MgIn2S4 [Imma] by vdW-DF3-opt2 (remark: in the model cell's axes, which needn't be the real crystal's) => elastic stiffness c11 119 GPa, elastic stiffness c12 35.8 GPa, elastic stiffness c13 60.8 GPa, elastic stiffness c33 88.2 GPa, elastic stiffness c44 37.9 GPa, elastic stiffness c66 13.7 GPa
alpha-Cd3As2 [I41/acd, No. 142] by optB88-vdW => atomic volume 26.6 Å³ per atom [experimental value: volume = 25.36 Å³/atom (100 K, diffraction)]
CrCl2 [Pnnm, No. 58] by PBEsol => cell length a 5.943 Å, unit-cell edge length b 6.468 Å, lattice parameter c 3.361 Å [experimental value: a = 5.957, b = 6.621, c = 3.48 Å (diffraction, on the paper's own axes)]
SrZrO3 [Pnma] by revPBE => atomic volume 14.4 Å³ per atom [experimental value: volume = 13.79 Å³/atom (diffraction)]
hexagonal Na3Sb by PBE0 => formation energy from the elements -0.53 eV/atom [experimental value: formation enthalpy = -219.5 kJ/mol, or -0.5687 eV/atom (298 K)]
Mo2FeRbO8 [P-3m1, No. 164] by r2SCAN (remark: the highest polar mode's) => transverse optical phonon frequency at the Γ point 966 cm⁻¹
Co3LuB2 [P6/mmm, No. 191] by PBE0 => net magnetic moment μ 0.01 Bohr magnetons per atom
AuHf2 [I4/mmm, No. 139] by rVV10 => formation energy from the elements -0.42 eV/atom
β-GeS2 [P21/c] by PBEsol => formation energy from the elements -0.33 eV/atom [experimental value: formation enthalpy = -125 kJ/mol (at 298 K, by fluorine bomb calorimetry)]
FeGeO6H6 [P1, No. 1] by LDA => net magnetic moment μ 0.29 Bohr magnetons per atom
KInTe2O6 [Pnma, No. 62] by r²SCAN+rVV10 => cell length a 13.198 Å, unit-cell edge length b 5.853 Å, lattice parameter c 8.091 Å [experimental value: a = 13.304, b = 5.834, c = 8.251 Å (298 K, diffraction, on the paper's own axes)]
löllingite-type RuAs2 by PBE+D3 => atomic volume 16.6 Å³ per atom [experimental value: volume = 16.61 Å³/atom (diffraction)]